DFT results

With PBE+D3, we obtain for GaAlN2 (gallium aluminum nitride) in P3m1, no. 156 (+1% equibiaxial strain in (11-20)) a mean atomic volume of 11.2 Å³/atom.

With GGA-PBEsol, we obtain for CaF2-type Al2Pt (+1.5% equibiaxial strain in (110)) (remark: doubtful) a strain energy of 4.223 meV per atom.

With GGA-PBE, we obtain for TiTaCu2 intermetallic in P4/mmm, no. 123 a net magnetization of 0.05 μ_B/atom.

With LAK, we obtain for GeSi in Pmma, no. 51 (-0.5% equibiaxial strain in (001)) a mean atomic volume of 22.0 Å³/atom.

In the lab, Ag (Fm-3m) at ambient pressure shows a resistivity of 1.6 μΩ cm (bulk). Calculations on fcc Ag (at 4.5 gigapascals) with GGA-PBEsol yield an intrinsic resistivity at 300 K of 1.5 μΩ·cm.

Experimentally, unstrained AlH3 (R-3c) has an optical gap of 3.72 eV (powder, UV-vis diffuse reflectance absorption edge). Calculations on AlH3 (aluminum hydride) in R-3c, no. 167 (+1% equibiaxial strain in (10-10)) with PBE0 yield a computed minimum direct band gap of 4.381 eV.

When YNi2Si2 (I4/mmm) is measured, the volume is 14.97 Å³/atom (diffraction). Calculations on YNi2Si2 (yttrium nickel silicide) in I4/mmm, no. 139 with GGA-PBEsol yield a mean atomic volume of 14.6 Å³/atom.

With GGA-PBEsol, we obtain for cubic antiperovskite Ca3NSb (-2% equibiaxial strain in (111)) (remark: without LO-TO splitting) a highest Γ-point phonon frequency of 339 cm-1.